First-principles data

At the r2SCAN+rVV10, harmonic level, TiTeS in P3m1 shows a lowest optical phonon at Γ (negative if imaginary) by r2SCAN of 121 cm⁻¹, a highest phonon at Γ without the LO shift by r2SCAN of 352 cm⁻¹, a lowest phonon among the waves that double the cell (negative if imaginary) by r2SCAN of 26 cm⁻¹, a frequency of the most imaginary phonon by r2SCAN (negative, or 0 if there is none) of 0 cm⁻¹, a top of the phonon spectrum by r2SCAN of 352 cm⁻¹ and a mean phonon frequency by r2SCAN of 187 cm⁻¹.
At the r2SCAN, harmonic level, Sr2PdTiO6 in C2/m shows a lowest optical phonon at Γ (negative if imaginary) by r2SCAN of 48 cm⁻¹, a highest phonon at Γ without the LO shift by r2SCAN of 783 cm⁻¹, a lowest phonon among the waves that double the cell (negative if imaginary) by r2SCAN of -32 cm⁻¹, a most imaginary phonon (negative, or 0 if there is none) by r2SCAN of -32 cm⁻¹ and a top of the phonon spectrum by r2SCAN of 809 cm⁻¹.
According to r2SCAN, harmonic, Na2Ti5O11 in C2/m (element: Na) has a lowest optical phonon at Γ (negative if imaginary) by r2SCAN of 50 cm⁻¹, a highest phonon at Γ without the LO shift by r2SCAN of 977 cm⁻¹, a lowest phonon among the waves that double the cell (negative if imaginary) by r2SCAN of 32 cm⁻¹, a most imaginary phonon (negative, or 0 if there is none) by r2SCAN of 0 cm⁻¹, a top of the phonon spectrum by r2SCAN of 977 cm⁻¹ and a mean phonon frequency by r2SCAN of 365 cm⁻¹.
At the r2SCAN, harmonic level, BaCu2As4 in I4/mmm (element: Ba) shows a lowest optical phonon at Γ (negative if imaginary) by r2SCAN of 46 cm⁻¹, a highest phonon at Γ without the LO shift by r2SCAN of 262 cm⁻¹, a lowest phonon among the waves that double the cell (negative if imaginary) by r2SCAN of 20 cm⁻¹, a most imaginary phonon (negative, or 0 if there is none) by r2SCAN of 0 cm⁻¹, a top of the phonon spectrum by r2SCAN of 262 cm⁻¹ and a mean phonon frequency by r2SCAN of 130 cm⁻¹.
According to r2SCAN, harmonic, CaCl2 in C2/m has a lowest optical phonon at Γ (negative if imaginary) by r2SCAN of 34 cm⁻¹, a highest phonon at Γ without the LO shift by r2SCAN of 302 cm⁻¹, a lowest phonon among the waves that double the cell (negative if imaginary) by r2SCAN of 16 cm⁻¹, a most imaginary phonon (negative, or 0 if there is none) by r2SCAN of 0 cm⁻¹, a top of the phonon spectrum by r2SCAN of 361 cm⁻¹ and a mean phonon frequency by r2SCAN of 152 cm⁻¹.
At the r2SCAN, harmonic level, monoclinic AgCdI₃ in Cc, #9 (element: Ag) shows a lowest optical phonon at Γ (negative if imaginary) by r2SCAN of 21 cm⁻¹, a highest phonon at Γ without the LO shift by r2SCAN of 162 cm⁻¹, a lowest phonon among the waves that double the cell (negative if imaginary) by r2SCAN of 17 cm⁻¹, a most imaginary phonon (negative, or 0 if there is none) by r2SCAN of 0 cm⁻¹, a top of the phonon spectrum by r2SCAN of 172 cm⁻¹ and a mean phonon frequency by r2SCAN of 76 cm⁻¹.
According to r2SCAN+rVV10, harmonic, Rb4BaSb2 in R-3m (element: Ba) has a lowest optical phonon at Γ (negative if imaginary) by r2SCAN of 27 cm⁻¹, a highest phonon at Γ without the LO shift by r2SCAN of 118 cm⁻¹, a lowest phonon among the waves that double the cell (negative if imaginary) by r2SCAN of -31 cm⁻¹, a most imaginary phonon (negative, or 0 if there is none) by r2SCAN of -31 cm⁻¹ and a top of the phonon spectrum by r2SCAN of 127 cm⁻¹.
At the r2SCAN, harmonic level, orthorhombic ScPtZn in Cmcm, #63 shows a lowest optical phonon at Γ (negative if imaginary) by r2SCAN of 93 cm⁻¹, a highest phonon at Γ without the LO shift by r2SCAN of 244 cm⁻¹, a lowest phonon among the waves that double the cell (negative if imaginary) by r2SCAN of 59 cm⁻¹, a most imaginary phonon (negative, or 0 if there is none) by r2SCAN of 0 cm⁻¹, a top of the phonon spectrum by r2SCAN of 249 cm⁻¹ and a mean phonon frequency by r2SCAN of 150 cm⁻¹.
At the r2SCAN, harmonic level, La2Ni2I in C2/m shows a lowest optical phonon at Γ (negative if imaginary) by r2SCAN of 22 cm⁻¹, a highest phonon at Γ without the LO shift by r2SCAN of 229 cm⁻¹, a lowest phonon among the waves that double the cell (negative if imaginary) by r2SCAN of -10 cm⁻¹, a most imaginary phonon (negative, or 0 if there is none) by r2SCAN of -10 cm⁻¹ and a top of the phonon spectrum by r2SCAN of 229 cm⁻¹.
According to r2SCAN, harmonic, rhombohedral Li₃CuO₂ in R3̄m, #166 has a lowest optical phonon at Γ (negative if imaginary) by r2SCAN of 215 cm⁻¹, a highest phonon at Γ without the LO shift by r2SCAN of 644 cm⁻¹, a lowest phonon among the waves that double the cell (negative if imaginary) by r2SCAN of -114 cm⁻¹, a most imaginary phonon (negative, or 0 if there is none) by r2SCAN of -114 cm⁻¹ and a top of the phonon spectrum by r2SCAN of 709 cm⁻¹.
According to r2SCAN, harmonic, KSr3PaO6 in R-3c (element: Sr) has a lowest optical phonon at Γ (negative if imaginary) by r2SCAN of 64 cm⁻¹, a highest phonon at Γ without the LO shift by r2SCAN of 651 cm⁻¹, a lowest phonon among the waves that double the cell (negative if imaginary) by r2SCAN of 45 cm⁻¹, a most imaginary phonon (negative, or 0 if there is none) by r2SCAN of 0 cm⁻¹, a top of the phonon spectrum by r2SCAN of 655 cm⁻¹ and a mean phonon frequency by r2SCAN of 244 cm⁻¹.
At the r2SCAN+rVV10, harmonic level, K2Na2BaSb2 in R-3m (element: Ba) shows a lowest optical phonon at Γ (negative if imaginary) by r2SCAN of 63 cm⁻¹, a highest phonon at Γ without the LO shift by r2SCAN of 182 cm⁻¹, a lowest phonon among the waves that double the cell (negative if imaginary) by r2SCAN of 16 cm⁻¹, a most imaginary phonon (negative, or 0 if there is none) by r2SCAN of 0 cm⁻¹, a top of the phonon spectrum by r2SCAN of 194 cm⁻¹ and a mean phonon frequency by r2SCAN of 102 cm⁻¹.
At the r2SCAN, harmonic level, LuIr2BeB in I4mm (element: Ir) shows a lowest optical phonon at Γ (negative if imaginary) by r2SCAN of 100 cm⁻¹, a highest phonon at Γ without the LO shift by r2SCAN of 553 cm⁻¹, a lowest phonon among the waves that double the cell (negative if imaginary) by r2SCAN of 60 cm⁻¹, a most imaginary phonon (negative, or 0 if there is none) by r2SCAN of 0 cm⁻¹, a top of the phonon spectrum by r2SCAN of 583 cm⁻¹ and a mean phonon frequency by r2SCAN of 273 cm⁻¹.
At the r2SCAN, harmonic level, hexagonal SrPd₃Zn₂ in P6/mmm, #191 (at: L) shows a lowest optical phonon at Γ (negative if imaginary) by r2SCAN of 51 cm⁻¹, a highest phonon at Γ without the LO shift by r2SCAN of 248 cm⁻¹, a lowest phonon among the waves that double the cell (negative if imaginary) by r2SCAN of 35 cm⁻¹, a most imaginary phonon (negative, or 0 if there is none) by r2SCAN of 0 cm⁻¹, a top of the phonon spectrum by r2SCAN of 268 cm⁻¹ and a mean phonon frequency by r2SCAN of 134 cm⁻¹.
According to r2SCAN, harmonic, Hf17Pd17Sn16H4 in I-4 (element: Sn) has a lowest optical phonon at Γ (negative if imaginary) by r2SCAN of 39 cm⁻¹, a highest phonon at Γ without the LO shift by r2SCAN of 1610 cm⁻¹, a lowest phonon among the waves that double the cell (negative if imaginary) by r2SCAN of 27 cm⁻¹, a most imaginary phonon (negative, or 0 if there is none) by r2SCAN of 0 cm⁻¹, a top of the phonon spectrum by r2SCAN of 1610 cm⁻¹ and a mean phonon frequency by r2SCAN of 192 cm⁻¹.
According to r2SCAN+rVV10, harmonic, Ba2TiO4 in Cmcm has a lowest optical phonon at Γ (negative if imaginary) by r2SCAN of 48 cm⁻¹, a highest phonon at Γ without the LO shift by r2SCAN of 597 cm⁻¹, a lowest phonon among the waves that double the cell (negative if imaginary) by r2SCAN of 31 cm⁻¹, a most imaginary phonon (negative, or 0 if there is none) by r2SCAN of 0 cm⁻¹, a top of the phonon spectrum by r2SCAN of 743 cm⁻¹ and a mean phonon frequency by r2SCAN of 281 cm⁻¹.
At the r2SCAN, harmonic level, orthorhombic HoZrO₃ in Pnma, #62 (element: O) shows a lowest optical phonon at Γ (negative if imaginary) by r2SCAN of -231 cm⁻¹, a highest phonon at Γ without the LO shift by r2SCAN of 575 cm⁻¹, a lowest phonon among the waves that double the cell (negative if imaginary) by r2SCAN of -212 cm⁻¹, a most imaginary phonon (negative, or 0 if there is none) by r2SCAN of -231 cm⁻¹ and a top of the phonon spectrum by r2SCAN of 580 cm⁻¹.
At the r2SCAN, harmonic level, orthorhombic BaVO₃F in Pnma, #62 shows a lowest optical phonon at Γ (negative if imaginary) by r2SCAN of 42 cm⁻¹, a highest phonon at Γ without the LO shift by r2SCAN of 995 cm⁻¹, a lowest phonon among the waves that double the cell (negative if imaginary) by r2SCAN of 27 cm⁻¹, a most imaginary phonon (negative, or 0 if there is none) by r2SCAN of 0 cm⁻¹, a top of the phonon spectrum by r2SCAN of 1006 cm⁻¹ and a mean phonon frequency by r2SCAN of 332 cm⁻¹.
At the r2SCAN, harmonic level, cubic RhIrCuSn in F4̄3m, #216 (element: Sn) shows a lowest optical phonon at Γ (negative if imaginary) by r2SCAN of 147 cm⁻¹, a highest phonon at Γ without the LO shift by r2SCAN of 205 cm⁻¹, a lowest phonon among the waves that double the cell (negative if imaginary) by r2SCAN of 67 cm⁻¹, a most imaginary phonon (negative, or 0 if there is none) by r2SCAN of 0 cm⁻¹, a top of the phonon spectrum by r2SCAN of 231 cm⁻¹ and a mean phonon frequency by r2SCAN of 150 cm⁻¹.
At the r2SCAN, harmonic level, FrRb2SnF7 in P4/mbm (element: Rb) shows a lowest optical phonon at Γ (negative if imaginary) by r2SCAN of 29 cm⁻¹, a highest phonon at Γ without the LO shift by r2SCAN of 572 cm⁻¹, a lowest phonon among the waves that double the cell (negative if imaginary) by r2SCAN of -13 cm⁻¹, a most imaginary phonon (negative, or 0 if there is none) by r2SCAN of -13 cm⁻¹ and a top of the phonon spectrum by r2SCAN of 585 cm⁻¹.
According to r2SCAN, harmonic, rhombohedral BeNiF₆ in R3̄, #148 has a lowest optical phonon at Γ (negative if imaginary) by r2SCAN of 169 cm⁻¹, a highest phonon at Γ without the LO shift by r2SCAN of 643 cm⁻¹, a lowest phonon among the waves that double the cell (negative if imaginary) by r2SCAN of 125 cm⁻¹, a most imaginary phonon (negative, or 0 if there is none) by r2SCAN of 0 cm⁻¹, a top of the phonon spectrum by r2SCAN of 711 cm⁻¹ and a mean phonon frequency by r2SCAN of 360 cm⁻¹.
According to r2SCAN, harmonic, orthorhombic Sm₃SbO₇ in Amm2, #38 has a lowest optical phonon at Γ (negative if imaginary) by r2SCAN of 64 cm⁻¹, a highest phonon at Γ without the LO shift by r2SCAN of 789 cm⁻¹, a lowest phonon among the waves that double the cell (negative if imaginary) by r2SCAN of 29 cm⁻¹, a most imaginary phonon (negative, or 0 if there is none) by r2SCAN of 0 cm⁻¹, a top of the phonon spectrum by r2SCAN of 789 cm⁻¹ and a mean phonon frequency by r2SCAN of 326 cm⁻¹.
At the r2SCAN, harmonic level, rhombohedral Sr₂AlSbO₆ in R3̄, #148 (element: Sb) shows a lowest optical phonon at Γ (negative if imaginary) by r2SCAN of 23 cm⁻¹, a highest phonon at Γ without the LO shift by r2SCAN of 817 cm⁻¹, a lowest phonon among the waves that double the cell (negative if imaginary) by r2SCAN of 79 cm⁻¹, a most imaginary phonon (negative, or 0 if there is none) by r2SCAN of 0 cm⁻¹, a top of the phonon spectrum by r2SCAN of 817 cm⁻¹ and a mean phonon frequency by r2SCAN of 348 cm⁻¹.
At the r2SCAN+rVV10, harmonic level, tetragonal NaCuTe in P4/nmm, #129 (element: Cu) shows a lowest optical phonon at Γ (negative if imaginary) by r2SCAN of -26 cm⁻¹, a highest phonon at Γ without the LO shift by r2SCAN of 174 cm⁻¹, a lowest phonon among the waves that double the cell (negative if imaginary) by r2SCAN of -31 cm⁻¹, a most imaginary phonon (negative, or 0 if there is none) by r2SCAN of -31 cm⁻¹ and a top of the phonon spectrum by r2SCAN of 189 cm⁻¹.
According to r2SCAN, harmonic, VAlB4 in Immm has a lowest optical phonon at Γ (negative if imaginary) by r2SCAN of 239 cm⁻¹, a highest phonon at Γ without the LO shift by r2SCAN of 998 cm⁻¹, a lowest phonon among the waves that double the cell (negative if imaginary) by r2SCAN of 194 cm⁻¹, a most imaginary phonon (negative, or 0 if there is none) by r2SCAN of 0 cm⁻¹, a top of the phonon spectrum by r2SCAN of 1016 cm⁻¹ and a mean phonon frequency by r2SCAN of 541 cm⁻¹.
At the r2SCAN, harmonic level, orthorhombic YbYSn₄ in Amm2, #38 shows a lowest optical phonon at Γ (negative if imaginary) by r2SCAN of 51 cm⁻¹, a highest phonon at Γ without the LO shift by r2SCAN of 173 cm⁻¹, a lowest phonon among the waves that double the cell (negative if imaginary) by r2SCAN of 35 cm⁻¹, a most imaginary phonon (negative, or 0 if there is none) by r2SCAN of 0 cm⁻¹, a top of the phonon spectrum by r2SCAN of 177 cm⁻¹ and a mean phonon frequency by r2SCAN of 98 cm⁻¹.
At the r2SCAN, harmonic level, cubic Y₃Cu₃Sb₄ in I4̄3d, #220 (element: Sb) shows a lowest optical phonon at Γ (negative if imaginary) by r2SCAN of 77 cm⁻¹, a highest phonon at Γ without the LO shift by r2SCAN of 204 cm⁻¹, a lowest phonon among the waves that double the cell (negative if imaginary) by r2SCAN of 58 cm⁻¹, a most imaginary phonon (negative, or 0 if there is none) by r2SCAN of 0 cm⁻¹, a top of the phonon spectrum by r2SCAN of 207 cm⁻¹ and a mean phonon frequency by r2SCAN of 133 cm⁻¹.
According to r2SCAN+rVV10, harmonic, BaSrBr4 in Pmc21 (element: Sr) has a lowest optical phonon at Γ (negative if imaginary) by r2SCAN of 37 cm⁻¹, a highest phonon at Γ without the LO shift by r2SCAN of 149 cm⁻¹, a lowest phonon among the waves that double the cell (negative if imaginary) by r2SCAN of 20 cm⁻¹, a most imaginary phonon (negative, or 0 if there is none) by r2SCAN of 0 cm⁻¹, a top of the phonon spectrum by r2SCAN of 182 cm⁻¹ and a mean phonon frequency by r2SCAN of 93 cm⁻¹.
At the r2SCAN+rVV10, harmonic level, hexagonal Rb₃BaSbTe in P6̄m2, #187 (element: Ba) shows a lowest optical phonon at Γ (negative if imaginary) by r2SCAN of 38 cm⁻¹, a highest phonon at Γ without the LO shift by r2SCAN of 115 cm⁻¹, a lowest phonon among the waves that double the cell (negative if imaginary) by r2SCAN of 14 cm⁻¹, a most imaginary phonon (negative, or 0 if there is none) by r2SCAN of 0 cm⁻¹, a top of the phonon spectrum by r2SCAN of 133 cm⁻¹ and a mean phonon frequency by r2SCAN of 70 cm⁻¹.
At the r2SCAN, harmonic level, orthorhombic CaMg₂Ag in Cmcm, #63 shows a lowest optical phonon at Γ (negative if imaginary) by r2SCAN of 67 cm⁻¹, a highest phonon at Γ without the LO shift by r2SCAN of 234 cm⁻¹, a lowest phonon among the waves that double the cell (negative if imaginary) by r2SCAN of 43 cm⁻¹, a most imaginary phonon (negative, or 0 if there is none) by r2SCAN of 0 cm⁻¹, a top of the phonon spectrum by r2SCAN of 239 cm⁻¹ and a mean phonon frequency by r2SCAN of 148 cm⁻¹.
At the r2SCAN, harmonic level, rhombohedral BaTiO3 in R3m shows a lowest optical phonon at Γ (negative if imaginary) by r2SCAN of 170 cm⁻¹, a highest phonon at Γ without the LO shift by r2SCAN of 541 cm⁻¹, a lowest phonon among the waves that double the cell (negative if imaginary) by r2SCAN of 99 cm⁻¹, a most imaginary phonon (negative, or 0 if there is none) by r2SCAN of 0 cm⁻¹, a top of the phonon spectrum by r2SCAN of 781 cm⁻¹ and a mean phonon frequency by r2SCAN of 321 cm⁻¹. When it is measured, the highest zone-centre phonon is 522 cm⁻¹ (single crystal, Raman scattering).
At the r2SCAN+rVV10, harmonic level, Cs3Sn2I2Br5 in I4/mmm (element: Cs) shows a lowest optical phonon at Γ (negative if imaginary) by r2SCAN of 16 cm⁻¹, a highest phonon at Γ without the LO shift by r2SCAN of 136 cm⁻¹, a lowest phonon among the waves that double the cell (negative if imaginary) by r2SCAN of 6 cm⁻¹, a most imaginary phonon (negative, or 0 if there is none) by r2SCAN of 0 cm⁻¹, a top of the phonon spectrum by r2SCAN of 162 cm⁻¹ and a mean phonon frequency by r2SCAN of 62 cm⁻¹.